Q: What does r²SCAN+rVV10 give for orthorhombic Ag₂GeTeS₂ (Cmc2₁)?
A: The volume is 24.8 Å³ per atom.

Task: estimate the r²SCAN+rVV10 result for BiAsO4 (I41/a).
Answer: volume 12.5 Å³ per atom
When it is measured, the volume is 12.58 Å³/atom (diffraction).

Q: What does r²SCAN+rVV10 give for Pd2PtBi (Pmma)?
A: The volume is 17.2 Å³ per atom.

Q: What does r²SCAN+U give for monoclinic Sr₂₃ZnNi₂₄O₇₂ (strontium zinc nickel oxide) (Cm)?
A: The volume is 12.1 Å³ per atom.

Task: estimate the HSE06 result for orthorhombic barium zinc fluoride (Cmc2₁).
Answer: volume 15.2 Å³ per atom
When BaZnF4 (Cmc21) is measured, the volume is 14.79 Å³/atom (10 K, diffraction).

Task: estimate the r²SCAN result for orthorhombic Ta₉Nb₁₈CuB₃₆ (tantalum niobium copper boride) (Imm2) (without spin polarization).
Answer: volume 10.5 Å³ per atom

Q: What does r²SCAN give for cubic tricopper arsenide (Pm-3m)?
A: The volume is 12.7 Å³ per atom.
In the lab, Cu3As (P-3c1) shows a volume of 13.48 Å³/atom (diffraction).

Q: What does r²SCAN+rVV10 give for orthorhombic Sr₂TmInSe₅ (strontium thulium indium selenide) (Cmc2₁)?
A: The volume is 27.1 Å³ per atom.

Task: estimate the r²SCAN result for cubic ordered ZnSe₀.₇₅S₀.₂₅ (P-43m).
Answer: volume 21.9 Å³ per atom

Q: What does r²SCAN give for orthorhombic intermetallic Y₂InSn₃ (Cmmm)?
A: The volume is 25.9 Å³ per atom.

Task: estimate the r²SCAN result for orthorhombic lanthanum niobate (Cmc2₁).
Answer: volume 13.7 Å³ per atom
Experiment gives LaNbO4 (C2/c) a volume of 13.85 Å³/atom (diffraction).

Q: What does r²SCAN give for tetragonal intermetallic Co₃Pt₄ (I4/mmm)?
A: The volume is 13.5 Å³ per atom.

Task: estimate the r²SCAN result for CaHfN2 (R-3m) (no spin).
Answer: volume 13.0 Å³ per atom

Task: estimate the r²SCAN result for HfTaAl6 (P4/mmm).
Answer: volume 16.3 Å³ per atom

Q: What does r²SCAN+D4 give for rhombohedral Bi₂GeS₄ (R3m)?
A: The volume is 24.9 Å³ per atom.

Task: estimate the r²SCAN result for orthorhombic intermetallic Y₂Ni₃ (Cmce).
Answer: volume 17.3 Å³ per atom

Task: estimate the B3LYP result for cubic AlSi₂₈C₃ (I-43m).
Answer: volume 18.5 Å³ per atom

Task: estimate the r²SCAN+rVV10 result for orthorhombic strontium plumbate (Pnma).
Answer: volume 14.7 Å³ per atom
Experiment gives it a volume of 14.54 Å³/atom (diffraction).

Task: estimate the r²SCAN+U result for LiNiBO3 (C2/c).
Answer: volume 9.3 Å³ per atom

Q: What does r²SCAN give for monoclinic intermetallic NiIrGa (C2/m)?
A: The volume is 12.9 Å³ per atom.

Task: estimate the r²SCAN result for orthorhombic Ca₂In₂O₅ (calcium indium oxide) (Ima2).
Answer: volume 14.2 Å³ per atom

Q: What does r²SCAN+rVV10 give for KAc5Se8 (I-4)?
A: The volume is 29.6 Å³ per atom.

Task: estimate the HSE06 result for trigonal SrZrTeO₆ (P312).
Answer: volume 14.9 Å³ per atom

Task: estimate the r²SCAN+rVV10 result for orthorhombic Ta₃GeN (Cmcm).
Answer: volume 14.2 Å³ per atom